With r2SCAN meta-GGA, we obtain for Sr2AgO3 (Immm) a net magnetic moment μ of 0.00 Bohr magnetons per atom. Calculations on N replacing O in ordered Mg0.8Zn0.2O (I4/m) with r2SCAN, against HSE06's band edges yield an acceptor ionization energy ΔEA from the valence band edge of 2.07 eV and a depth of the deepest energy level introduced by nitrogen of 2.07 eV. With r2SCAN+rVV10, we obtain for Cs2ZnSnSe4 (P42/mcm) a density ρ of 5.18 g/cc, an energy relative to competing phases of 40 meV per atom and a cohesive energy of the solid of 3.19 eV/atom. Calculations on the (041) surface plane of Ge1 Hf1 Si1 (Cmcm) with r2SCAN meta-GGA yield a surface formation energy of 1.33 J/m2. With r2SCAN meta-GGA, we obtain for Y12Ta2WTcO28 (P2) a density ρ of 6.17 g/cc, an energy relative to competing phases of 13 meV per atom and a cohesive energy of the solid of 7.15 eV/atom. Calculations on the (100) surface plane of CsCdAlTe3 (cesium cadmium aluminum telluride) (C222_1) with r2SCAN+rVV10 yield a surface formation energy of 0.23 J/m2. With r2SCAN meta-GGA, we obtain for RbSc19Zr4O4 (rubidium scandium zirconium oxide) (P-6m2) an incompressibility of 74 GPa. With r2SCAN meta-GGA, we obtain for a neutral Ba vacancy in Ba6Pt5Te16 (C2/m) a M_tot(with vacancy) − M_tot(pristine) of 0.00 Bohr magnetons. Calculations on the (112) surface plane of Al1 Au1 Ga1 Ni1 Th1 (P4/nmm) with r2SCAN meta-GGA (remark: on (112), with the saddle 0.27 eV below the gas) yield a kinetic barrier to dissociative adsorption of NH3 gas with the r2SCAN meta-GGA of 0.00 eV. Calculations on cubic barium stannate (Pm-3m) with HSE06 hybrid DFT yield a computed smallest direct band-gap energy Eg,dir of 3.08 eV and a computed band gap with SOC of 2.64 eV. Experiment gives it a smallest direct gap of 3.57 eV (cubic perovskite, single crystal, 300 K, STEM-EELS) and a band gap of 3.0 eV (perovskite, approximate). With r2SCAN meta-GGA, we obtain for intermetallic Ba4Ni2Ir3In (P2/m) a shear modulus G of 12 GPa and a Young modulus of 31 GPa. Calculations on the (001) surface plane of TaNb2C3 (tantalum niobium carbide) (I4/mmm) with r2SCAN meta-GGA yield an adsorption energy of intact H2O (r²SCAN) of -0.67 eV. Calculations on zinc-blende copper(I) chloride with r2SCAN meta-GGA yield a formation energy of -0.55 eV/atom. Measurements on it find a formation enthalpy of -135 kJ/mol (298 K). With HSE06 hybrid DFT, we obtain for Ca1 Li1 Lu1 Mg3 N4 (Pm) a computed smallest direct band-gap energy Eg,dir of 3.32 eV and a computed band gap with SOC of 3.32 eV. With RPBE, we obtain for the (0001) surface of In2Zr6C3Se6 (P63/m) (slab: large) a RPBE adsorption energy of H of 0.90 eV. Calculations on boron arsenide (BAs) (R3m) with r2SCAN+rVV10 yield a shear modulus G of 139 GPa and a Young modulus of 315 GPa. Experimentally, BAs (cubic, F-43m) has a shear modulus of 128 GPa and a Young's modulus of 388 GPa (single crystal). Calculations on Ta2Se (tantalum selenide) (P4/nmm) with rev-vdW-DF2 yield a formation energy of -0.46 eV/atom. With r2SCAN meta-GGA, we obtain for the (101) surface of ZrCuSi (Pnma) a surface formation energy of 2.00 J/m2. With r2SCAN+rVV10, we obtain for gallium(III) telluride (Ga2Te3) (Cc) a shear modulus G of 20 GPa and a Young modulus of 49 GPa. Calculations on interstitial H in K2MgSbI (P4/nmm) with the study of a defect (r2SCAN, against HSE06's band edges) yield a ΔHf of the defect at EF = E_VBM + Eg/2 in its most favorable growth limit of 1.75 eV. Calculations on B4 Br4 Sb1 (P4/nnc) with the study of doping limits (r2SCAN+rVV10, against HSE06's band edges) yield an n-type Fermi-level pinning position below the conduction band edge of 1.60 eV. With HSE06+D3, we obtain for copper(II) chloride (CuCl2) (Cmc2_1) a formation energy of -0.67 eV/atom. As measured, CuCl2 (C2/m) has a formation enthalpy of -220.1 kJ/mol (298 K). With HSE06 hybrid DFT, we obtain for Al1 Cd1 Mg1 N5 Si2 (I-42d) a formation energy of -0.99 eV/atom. Calculations on the (100) surface plane of CaBi2O4 (calcium bismuth oxide) (C2/m) with r2SCAN+U yield a surface formation energy of 0.06 J/m2.